Simulation summary

Calculations on CeSnO4 (No. 123) (biaxially strained by -4.5% in the (001) plane) with r²SCAN yield a calculated smallest direct gap of 1.707 eV. With r²SCAN, we obtain for mercury(II) molybdate (No. 15) (+1.6% axial strain in the [100] direction) a calculated smallest direct gap of 2.735 eV. With HSE06, we obtain for aluminum tetraoxycarbide (No. 36) (-2% axial strain in the [010] direction) a calculated smallest direct gap of 5.344 eV. With LDA, we obtain for Li3N (Pm-3m) (-1.5% uniaxial strain along [001]) a calculated smallest direct gap of 1.824 eV. With DD-RSH-CAM, we obtain for ordered Sr0.5Ca0.5Ag2S2 (No. 12) a calculated smallest direct gap of 2.226 eV. Calculations on HfPt2SSe5 (P3m1) with HSE06 yield a calculated smallest direct gap of 1.408 eV. Calculations on Ag2HgSnS4 (I-42m) (-0.5% uniaxial strain along [001]) with HSE06 yield a calculated smallest direct gap of 1.004 eV, an E_strained − E_unstrained of 0.060 meV/atom and a uniaxial stress (+ tensile, − compressive) of -0.155 GPa. Experimentally, unstrained Ag2HgSnS4 (wurtzite-stannite, Pmn21) has a band gap of 1.32 eV. With r²SCAN, we obtain for GaAl2As2Sb (No. 6) a calculated smallest direct gap of 1.129 eV. Calculations on ordered In0.25Ga0.5Al0.25As (No. 25) (biaxially strained by +1.6% in the (001) plane, cell otherwise fixed) with r2SCANh yield a calculated smallest direct gap of 1.151 eV. With M06, we obtain for Ba2SrAs2 (No. 164) (biaxially strained by -1.5% in the (0001) plane) a calculated smallest direct gap of 1.974 eV. Calculations on ordered In0.5Al0.5P0.5As0.5 (No. 115) with M06-SX yield a calculated smallest direct gap of 1.882 eV. Calculations on Ta2WO8 (Cm) (+2.25% biaxial strain in the (001) plane) with r²SCAN yield a calculated smallest direct gap of 2.256 eV. Calculations on K2HgSe (No. 225) with HSE06 yield a calculated smallest direct gap of 2.435 eV. With PBEsol, we obtain for Tl2PdHgCl6 (No. 12) (sheared by +1.5% between the [001] and [010] axes) a calculated smallest direct gap of 1.514 eV. Calculations on LaLuCu2O2S2 (No. 99) with HISS yield a calculated smallest direct gap of 2.976 eV. With vdW-DF-C09, we obtain for ordered Mg0.25Cd0.75Se0.25Te0.75 (No. 160) a calculated smallest direct gap of 0.833 eV. Calculations on PbP2Te4 (No. 166) (using the PbAs2Te4 cell parameters) with LAK yield a calculated smallest direct gap of 0.630 eV. Calculations on ordered Mg0.5Zn0.5O (No. 186) (at 6 GPa) with rSCAN yield a calculated smallest direct gap of 2.356 eV. As measured, Mg0.5Zn0.5O (alloy, P63mc) has a band gap of 4.5 eV (film). With DD-RSH-CAM, we obtain for Ti2Si3C5 (No. 160) a calculated smallest direct gap of 2.235 eV. Calculations on CsK3AuCl3 (No. 221) with HISS+SOC yield a calculated smallest direct gap of 4.525 eV. With HSE06, we obtain for B4PAsSb2 (No. 160) a calculated smallest direct gap of 2.026 eV. Calculations on OsSi4P4 (No. 1) (-1.5% axial strain in the [010] direction) with TASK yield a calculated smallest direct gap of 2.344 eV. Calculations on ordered Sc0.5Al0.5N (No. 59) with HSE06 yield a calculated smallest direct gap of 1.992 eV. With evGW0@PBEsol, we obtain for ordered PbSe0.5Te0.5 (No. 164) a calculated smallest direct gap of 1.259 eV. When PbSe0.5Te0.5 (alloy, Fm-3m) is measured, the band gap is 0.3 eV (300 K, optical gap). Calculations on ordered AgAlSe1.5Te0.5 (No. 5) (biaxially strained by -3% in the (001) plane) with SCAN yield a calculated smallest direct gap of 1.700 eV. With AM05, we obtain for Rb2NaZrOF5 (I4mm) a calculated smallest direct gap of 5.131 eV. With HSE06, we obtain for CsIrS2 (No. 164) a calculated smallest direct gap of 2.563 eV. With PBEsol, we obtain for magnesium niobate (No. 14) a calculated smallest direct gap of 2.957 eV. Measurements on MgNb2O6 (Pbcn) find an optical gap of 4.2 eV (single crystal, 15 K, optical absorption edge). With rev-vdW-DF2, we obtain for Li2ZnGeS4 (I-42m) a calculated smallest direct gap of 2.013 eV. When Li2ZnGeS4 (β, monoclinic, Pc) is measured, the band gap is 3.49 eV. Calculations on BiGaO2S (No. 99) with DD-RSH-CAM yield a calculated smallest direct gap of 3.841 eV. Calculations on Ca3PBr3 (Pm-3m) (-1.5% uniaxial strain along [001], other dimensions held) with HSEsol yield a calculated smallest direct gap of 2.438 eV. With rVV10, we obtain for Bi2S2Se (No. 166) (uniaxially strained by +1.6% along [1-100], zero transverse strain) a calculated smallest direct gap of 0.519 eV.